DFT results

Na2La2Ti3O10 (space group I4/mmm), at 2 GPa by PBEsol -> lattice constant a 3.815 Å, lattice constant c 28.27 Å, density 5.064 g/cm³, mean distance to the nearest neighbour 1.991 Å; vs observed: Na2La2Ti3O10 (I4/mmm) at ambient pressure: a = 3.835, c = 28.574 Å (diffraction)
Al1 O6 Sr2 Ta1 (space group R-3, #148) by PBEsol -> volume 12 Å³/atom
N11 Na3 V6 (space group P4bm, #100) by PET-MAD-S 1.6 (machine-learned potential) -> volume 14 Å³/atom
Bi1 Cu6 Ga1 (space group P-6m2, #187), (0001) biaxial strain, ε = +1% by PBE -> lattice constant a 5.731 Å, lattice constant c 4.161 Å, density 9.261 g/cm³, mean distance to the nearest neighbour 2.591 Å, shortest distance from Bi to its first shell of neighbours 2.798 Å, longest distance from Bi to its first shell of neighbours 2.866 Å
ordered Ga0.5Al0.5N (space group Cm, #8), uniaxial strain ∥ [010]: -0.5% by PBEsol -> volume 11 Å³/atom
pyrargyrite Ag3SbS3 by PBE+D3(BJ) -> calculated smallest direct gap 1.006 eV
S2 Ti1 (space group P-3m1, #164), (0001) biaxial strain, ε = -1.2% by GFN1-xTB (tight binding) (remark: doubtful: it relaxed to a cell whose proportions differ from the given one's by over 8%) -> lowest optical phonon at the zone centre (negative if imaginary) 229.3 cm⁻¹
Co4Nb4Si7 (space group I4/mmm) by PBE -> largest spin moment on one atom 0.000 μB
Cu1 K5 Se3 (space group P-62m, #189) by PET-OMat-S (machine-learned potential) (remark: without LO-TO splitting) -> top optical phonon 173 cm-1
CuPt-ordered In0.5Ga0.5Sb by PET-OMAD-S (machine-learned potential) -> volume 32 Å³/atom
antiperovskite Fe3GaC, AFM, alternating (111) planes by r²SCAN -> net moment 0.0 μB/atom
Co1 O1 S1 Sr1 (space group Pmmm, #47), under 4 GPa by PBE -> density of states within about 0.2 eV of the Fermi level 0.658 states/eV per atom, mean Fermi velocity 3.361 10⁵ m/s, spin polarisation near the Fermi level -75.70 %, largest spin moment on one atom 1.810 μB
Cu1 Fe2 Li1 O6 (space group R32, #155) by PBE (remark: not the ground state) -> energy of formation -1.1 eV/atom
Pt3 Se4 Te2 (space group C2/m, #12), under 1.5 GPa by HSE06 -> calculated band gap 0.0 eV
W2Ti2Si3Ge (space group Pmm2), +2% biaxial strain in the (010) plane by revPBE -> density of states within about 0.2 eV of the Fermi level 0.466 states/eV per atom, energy relative to the unstrained cell 8.071 meV/atom, mean in-plane stress, positive in tension 3.934 GPa
Cr3NiB6 (space group Amm2) by PBE -> net moment 0.0 μB/atom
zinc-blende SiC, uniaxial strain ∥ [001]: +2.4% by EDIP (force field) -> energy relative to the unstrained cell 5.863 meV/atom, uniaxial stress, positive in tension 7.503 GPa
B1 P2 Sb1 (space group P-3m1, #164) by PBE+D2 -> density of states within about 0.2 eV of the Fermi level 0.279 states/eV per atom
TiAl (space group P-6m2) by PBE (remark: without LO-TO splitting) -> top optical phonon 336 cm-1
Ba2 Nb1 O6 Zr1 (space group P4/mmm, #123) by SevenNet-l3i5 (machine-learned potential) -> energy of formation -3.0 eV/atom
ReMoO6 (space group P4/nmm), -1.5% biaxial strain in the (001) plane by r²SCAN -> strain normal to the (001) plane 1.297 %
S1 Se3 Te2 Zr3, nanosheet by r²SCAN -> ionization energy 5.2 eV
ordered Al0.5In0.5BSb2 (space group P222, #16) by LDA (remark: doubtful: it includes the strain energy of another functional's geometry) -> energy of formation 0.6 eV/atom
Hg3 Se1 Te2 (space group P3m1, #156) by Stillinger-Weber (force field) -> shear modulus (Hill average) 15.52 GPa, Young's modulus (Hill average) 41.76 GPa, elastic constant C11 67.94 GPa, elastic constant C12 35.08 GPa, elastic constant C13 32.35 GPa, elastic constant C33 70.15 GPa
Na3As-type Na3Sb, (11-20) biaxial strain, ε = +1.2% by LDA -> calculated band gap 0.3 eV; vs observed: Na3Sb (hexagonal, Na3As type, P63/mmc): band gap = 1.1 eV (n-type)
Mg7 Se2 Te5 (space group R3m, #160) by PET-OMat-S (machine-learned potential) -> volume 32 Å³/atom
In1 N8 Sc6 Y1 (space group Cmmm, #65) by PET-OMAD-S (machine-learned potential) -> shear modulus (Hill average) 136.1 GPa, Young's modulus (Hill average) 330.4 GPa
Ni1 O2 (space group P63/mmc, #194) by PBE+D3(BJ) -> density 4.591 g/cm³, mean distance to the nearest neighbour 1.880 Å, lattice constant a 2.814 Å, lattice constant c 9.566 Å, shortest distance from Ni to another atom 1.880 Å
TaGa3 (space group I4/mmm) by PBE -> density 10.03 g/cm³, mean distance to the nearest neighbour 2.715 Å, lattice constant a 3.840 Å, lattice constant c 8.765 Å, mean distance from the Ga site to its 12 nearest neighbours 2.847 Å; vs observed: a = 3.796, c = 8.704 Å (D022)
C5 Ge3 Sn3 Ti5 (space group P3m1, #156) by rev-vdW-DF2 -> volume 17 Å³/atom
O3 Sn2 Zn1 (space group C2/m, #12) by PBEsol+D3(BJ) -> calculated smallest direct gap 1.659 eV
Nb2S3Se (space group P3m1) by GFN1-xTB (tight binding) (remark: without LO-TO splitting) -> top optical phonon 340 cm-1